{"compound": "tetragonal PbTiO3", "space_group": "P4mm", "method": "SevenNet-0+D3(BJ) (machine-learned potential)", "volume [Å³ per atom]": 12.8, "lab value": "volume 12.68 Å³/atom (298 K, diffraction)"}
{"compound": "rhombohedral Ba₂ClP", "space_group": "R-3m", "system": "point defect V_P (q = 0), 28-atom cell, from the pure elements", "method": "MS2", "remark": "doubtful: it includes the strain energy of another functional's geometry", "defect formation energy [eV]": 3.13}
{"compound": "BiNbO4", "space_group": "P2/c", "method": "MACE-MPA-0+D3(BJ) (machine-learned potential)", "bulk modulus [GPa]": 144}
{"compound": "cubic ordered Al₀.₇₅Ga₀.₂₅As", "space_group": "P-43m", "method": "PW91", "shear modulus (Hill average) [GPa]": 40.18, "Young's modulus (Hill average) [GPa]": 100.4, "energy of mixing from GaAs and AlAs in the F-43m structure [meV/atom]": 2.069, "Poisson's ratio (Hill average)": 0.250, "Vickers hardness (empirical estimate) [GPa]": 6.067, "longitudinal speed of sound in a polycrystal [km/s]": 5.515}
{"compound": "Ge3Si5", "space_group": "Pm", "system": "neutral Si interstitial, 32-atom cell", "method": "GFN1-xTB (tight binding)", "calculated gap between filled and empty levels [eV]": 0.000}
{"compound": "BC₈", "system": "two-dimensional crystal, close pair", "method": "RPBE", "remark": "doubtful: it includes the strain energy of another functional's geometry", "interaction energy of the pair (negative for attraction) [eV]": 1.024}
{"compound": "BiSn", "system": "thin (100)-oriented layer, about 9 Å thick, with Ge for the outermost Sn", "method": "r2SCAN", "remark": "doubtful", "density of states within about 0.2 eV of the Fermi level [states/eV per atom]": 0.449}
{"compound": "orthorhombic BaO₆PbSn₂", "space_group": "Amm2", "method": "PBEsol", "calculated widest gap near the Fermi level [eV]": 1.069, "calculated gap between filled and empty levels [eV]": 1.069}
{"compound": "monoclinic ordered InAs₀.₆Sb₀.₄", "space_group": "Cm", "system": "point defect V_In (q = 0) (site 1 of 5), 30-atom cell, from the pure elements", "method": "MACE-MPA-0+D3(BJ) (machine-learned potential)", "defect formation energy [eV]": 1.72}
{"compound": "GeSb2Te4", "space_group": "R3m", "system": "sheet, 2 layers", "method": "HSEsol", "remark": "doubtful: the step to a band edge, which was taken from another method's bands, may not hold here", "work function [eV]": 5.57}
{"compound": "rhombohedral BiS₃Sb", "space_group": "R3m", "system": "two-dimensional crystal, 2 layers", "method": "LDA", "remark": "doubtful", "electron affinity [eV]": 5.60}
{"compound": "HfCoIrSi2", "space_group": "Cmme", "method": "PBEsol", "lattice constant a [Å]": 5.473, "lattice constant b [Å]": 9.598, "lattice constant c [Å]": 5.379, "density [g/cm³]": 11.42, "mean distance to the nearest neighbour [Å]": 2.382, "shortest distance between two atoms [Å]": 2.227}
{"compound": "cubic Cu₂O (red copper oxide)", "space_group": "Pn-3m", "system": "(111) face, 9.8 Å film", "method": "r2SCAN", "mean distance to the nearest neighbour [Å]": 1.839, "distance between the film's outermost nuclei [Å]": 8.689, "shortest distance between two atoms [Å]": 1.813}
{"compound": "trigonal MoS₃SeTa", "space_group": "P3m1", "method": "PBEsol", "density of states within about 0.4 eV of the Fermi level [states/eV per atom]": 0.350}
{"compound": "titanium(IV) oxide(B)", "space_group": "C2/m", "system": "(001) face, 12.5 Å film", "method": "PBEsol", "mean distance to the nearest neighbour [Å]": 1.848, "distance between the film's outermost nuclei [Å]": 10.86, "shortest distance between two atoms [Å]": 1.773}
{"compound": "hexagonal CoTe (cobalt monotelluride)", "space_group": "P6₃/mmc", "system": "(11-20) face, 3.9 Å film", "method": "PBE", "work function [eV]": 4.30}
{"compound": "orthorhombic ordered InP₀.₅As₀.₅", "space_group": "Pmn2₁", "system": "(100) face, 8.6 Å film", "method": "r²SCAN+D3(BJ)", "remark": "doubtful: it includes the strain energy of another functional's geometry", "surface energy [J/m²]": 0.74}
{"compound": "monoclinic ordered In₀.₂₅Al₀.₇₅As", "space_group": "Cm", "system": "(010) face, 10.2 Å film", "method": "HSE06@PBE", "calculated band gap [eV]": 1.44}
{"compound": "Co (cobalt metal)", "system": "thin (110)-oriented layer, about 8 Å thick", "method": "PBE+rVV10L", "net moment [μB per atom]": 1.69}
{"compound": "trigonal CGe₂Si₂Sn", "space_group": "P3m1", "method": "PBE", "remark": "doubtful: it includes the strain energy of another functional's geometry", "energy of formation [eV per atom]": 0.30}
{"compound": "rhombohedral BaO₃Ta", "space_group": "R-3m", "system": "point defect La_Ta, under -2% of biaxial strain in the (111) plane, 25% La", "method": "r2SCAN", "density of states within about 0.4 eV of the Fermi level [states/eV per atom]": 0.272}
{"compound": "trigonal S₅SeZn₆", "space_group": "P3m1", "system": "point defect V_Zn (q = 0) (site 6 of 6), 36-atom cell, from the pure elements", "method": "PW91", "remark": "doubtful: it includes the strain energy of another functional's geometry", "defect formation energy [eV]": 3.82}
{"compound": "lautite (AsCuS)", "system": "(010) face, 5.7 Å film", "method": "r2SCAN", "remark": "doubtful: it includes the strain energy of another functional's geometry", "surface energy [J/m²]": 0.46}
{"compound": "rhombohedral MgO₆Si₂Zn", "space_group": "R3", "system": "point defect Sb_Si (site 1 of 2), 1 in 8", "method": "PBEsol", "net spin moment of the cell [μB]": 0.926, "largest spin moment on one atom [μB]": 0.134}